Simulation summary

PBE run on fcc elemental barium finished: cell volume per atom = 63.8 Å³/atom [lab value: Ba (Im-3m): volume = 63.44 Å³/atom (300 K, diffraction)]
PBE run on rock-salt titanium(III) nitride (Fm3̄m, #225), -3.6% axial strain along [110] at fixed cross-section (remark: without LO-TO splitting) finished: highest-frequency Γ mode without LO–TO splitting = 567 cm^-1
HSE06@PBE run on sphalerite zinc telluride, +1.6% biaxial strain parallel to (001) finished: calculated E_gap = 2.07 eV [lab value: unstrained ZnTe (F-43m): band gap = 2.2 eV (approximate)]
PET-OMAD-S (machine-learned potential) run on Y₃PbS₄ (Pm3̄m, #221) finished: arithmetic mean of the Voigt and Reuss shear moduli = 29.20 GPa, E_Hill = 78.61 GPa, maximum zone-centre phonon frequency ω_max of the modelled cell = 259.4 cm^-1, excess enthalpy over a mechanical mixture of Fm3̄m YS and Fm3̄m PbS = 104.0 meV/atom, Poisson's ratio (Voigt–Reuss–Hill average) = 0.346, v_L (polycrystal) = 4.640 km s⁻¹
revPBE+D3(BJ) run on w-boron monoarsenide finished: m_e* = 0.31 m_e
PBEsol run on In (indium metal) (I4/mmm, #139), 2 GPa (remark: doubtful: the k-mesh, or the interpolation on it, may be too coarse) finished: a = 3.172 angstrom, lattice parameter c = 4.884 angstrom, average nearest-neighbor distance ⟨d_NN⟩ = 3.172 angstrom, shortest In–neighbor distance in the first coordination shell = 3.172 angstrom, distance from In to its farthest first-shell neighbor = 3.316 angstrom [lab value: In (body-centred tetragonal, I4/mmm) at ambient pressure: a = 3.251, c = 4.947 Å]
LDA run on Al₂PAs (I4̄2d, #122) finished: lowest optical phonon frequency at Γ (imaginary shown as negative) = 107.1 cm^-1
GW (G0W0 from PBE) run on LiBGeO₄ (I4̄, #82), 6 GPa finished: calculated E_g^dir = 7.981 eV
PET-OMat-S (machine-learned potential) run on GaB2N2P (P3m1) finished: lowest optical phonon frequency at Γ (imaginary shown as negative) = 108.6 cm^-1
PBEsol run on breithauptite (NiSb) (P63/mmc), at 20 GPa finished: cell volume per atom = 15.0 Å³/atom [lab value: NiSb (P63/mmc) at ambient pressure: volume = 17.22 Å³/atom (diffraction)]
PBEsol run on TaMo₂ (P3̄m1, #164) finished: a = 4.466 angstrom, lattice parameter c = 2.777 angstrom, ρ = 12.91 g/cm^3, average nearest-neighbor distance ⟨d_NN⟩ = 2.732 angstrom
LDA (VWN) run on diamond cubic elemental tin, +1.5% biaxial strain parallel to (001) finished: calculated E_gap = 0.00 eV [lab value: unstrained Sn (Fd-3m): band gap = 0 eV (at an unstated temperature)]
PET-OMat-S (machine-learned potential) run on fcc metallic silver, -1% biaxial strain parallel to (001) finished: cell volume per atom = 17.8 Å³/atom [lab value: unstrained Ag (Fm-3m): volume = 16.87 Å³/atom (diffraction)]
PBEsol run on PbZnSe₂ (P4̄m2, #115) finished: lowest optical phonon frequency at Γ (imaginary shown as negative) = 36.35 cm^-1
PBE0 run on zinc-blende cadmium monosulfide (F4̄3m, #216) finished: calculated E_gap = 2.90 eV [lab value: band gap = 2.4 eV (zincblende, 300 K, direct)]
PBEsol run on ZrPtGe (F4̄3m, #216) finished: elastic stiffness coefficient c44 = 78.95 GPa, Poisson's ratio (Voigt–Reuss–Hill average) = 0.321, v_L (polycrystal) = 4.878 km s⁻¹, aggregate shear-wave velocity V_S = 2.507 km s⁻¹, Debye temperature from elastic constants = 312.2 K
PBEsol run on delafossite copper scandium oxide (R3̄m, #166) finished: arithmetic mean of the Voigt and Reuss shear moduli = 46.16 GPa, E_Hill = 125.5 GPa, elastic stiffness coefficient c11 = 217.1 GPa, elastic stiffness coefficient c12 = 72.31 GPa, elastic stiffness coefficient c13 = 108.6 GPa
PBEsol run on SiSn (P6₃mc, #186), +2.25% biaxial strain parallel to (0001) (remark: without LO-TO splitting) finished: highest-frequency Γ mode without LO–TO splitting = 330 cm^-1
LDA run on Al₃BN₂P₂ (P4̄m2, #115), uniaxial strain ∥ [001]: +2.4% finished: calculated E_gap = 0.00 eV
PBEsol run on hexagonal Li3P (P63/mmc), +2% biaxial strain in the (0001) plane, other dimensions held finished: average nearest-neighbor distance ⟨d_NN⟩ = 2.487 angstrom, shortest P–neighbor distance in the first coordination shell = 2.474 angstrom, distance from P to its farthest first-shell neighbor = 2.773 angstrom
PBEsol run on GaBPSb (P3m1, #156), 3 GPa finished: calculated E_g^dir = 0.906 eV
r2SCAN run on bcc molybdenum, under biaxial strain of +1.6% in the (001) plane, other dimensions fixed finished: electron-phonon resistivity at 300 K = 6.2 μΩ·cm [lab value: unstrained Mo (bcc, Im-3m): resistivity = 5.03 μΩ cm (273 K)]
PBEsol run on fluorite-type LuH2 (Fm-3m), at 8 GPa finished: a = 4.842 angstrom, ρ = 10.36 g/cm^3, average nearest-neighbor distance ⟨d_NN⟩ = 2.097 angstrom, shortest Lu–neighbor distance in the first coordination shell = 2.097 angstrom, distance from Lu to its farthest first-shell neighbor = 2.097 angstrom, relative volume change = -6.859 % [lab value: LuH2 (cubic fluorite, Fm-3m) at ambient pressure: a = 5.032 Å (powder XRD); LuH2 (fluorite, Fm-3m) at ambient pressure: density = 9.22 g/cm³]
PBEsol run on rock-salt stannous telluride (Fm3̄m, #225) finished: cell volume per atom = 31.1 Å³/atom [lab value: volume = 31.11 Å³/atom (diffraction)]